DFT results

Compound  Space group  System  Theory  Remark  Result  observed
ordered In$_{0.2}$Al$_{0.8}$P  R3m, rhombohedral  uniaxially strained by -3% along [0001]  HSE06  -  theoretical band gap 1.88 eV  -
Sr2CrReO6  Fm-3m  +1.5% biaxial strain in the (111) plane  PBE  doubtful  density of states within about 0.2 eV of the Fermi level 0.261 states/eV per atom; spin polarisation near the Fermi level -99.98 %; largest spin moment on one atom 2.359 μB; energy relative to the unstrained cell 4.752 meV/atom; mean in-plane stress, positive in tension 4.355 GPa  -
ZrSiO4  F-43m  on the lattice of GeSiO4  r²SCAN  -  theoretical band gap 5.52 eV  unstrained ZrSiO4 (amorphous): band gap = 6.0 eV
Sr$_2$HfSnO$_6$  P4/mmm, tetragonal  at 6 gigapascals  r²SCAN  -  theoretical band gap 4.80 eV  -
KAg$_3$O$_2$  P$\bar{3}$m1, trigonal  -  HSE06@PBE  -  theoretical smallest direct gap 2.518 eV  -
SrTi$_2$SnS$_6$  P4/mmm, tetragonal  at 2 gigapascals  MACE-MPA-0 (machine-learned potential)  -  volume 20.9 Å³ per atom  -
layered LiNbO$_2$  -  at 4.5 gigapascals  PBE+SOC  -  volume 9.4 Å³ per atom  LiNbO2 (P63/mmc) at ambient pressure: volume = 9.66 Å³/atom (diffraction)
Cd2ZnS2Se  I-4m2  -0.5% biaxial strain in the (001) plane  PBEsol  -  theoretical smallest direct gap 0.932 eV  -
MgCu2ZnO4  Pm  -  vdW-DF  doubtful: it includes the strain energy of another functional's geometry  formation energy -1.34 eV per atom  -
In2GaAlS6  P-6m2  at 0.5 GPa  PET-OMat-S (machine-learned potential)  -  volume 21.3 Å³ per atom  -
InAlGa2S6  Cm  +1.5% uniaxial strain along [010]  HSE06@PBE  -  theoretical smallest direct gap 2.526 eV  -
Ba$_2$LaNbO$_6$  C2/m, monoclinic  -  LDA  -  hole mass (harmonic mean over directions) 1.509 m_e  -